DFT results

[GGA-PBEsol] Ta2O5 [Cmmm], +1% biaxial strain in the (100) plane: lowest optical phonon at the zone centre (negative if imaginary) = -87.12 cm⁻¹, mean electronic relative permittivity = 5.543, long-wavelength refractive index (mean over directions) = 2.354 [observed: unstrained Ta2O5 (phase not stated): electronic permittivity = 4.84 (from refractive index squared), refractive index = 2.24 (single crystal, at 514.5 nm)]
[HSE06@PBE] BaHfN2 (barium hafnium nitride) [R3m], -2.4% biaxial strain in the (0001) plane: computed band gap = 2.77 eV [observed: unstrained BaHfN2 (P4/nmm): band gap = 2.17 eV (polycrystal, optical absorption edge)]
[GGA-PBEsol] zinc blende InP [F-43m], -1% biaxial strain in the (001) plane: volume = 25.0 Å³ per atom [observed: unstrained InP (F-43m): volume = 25.03 Å³/atom (diffraction)]
[GGA-PBEsol] InAlSb2 (indium aluminum antimonide) [P-4m2]: computed band gap = 0.48 eV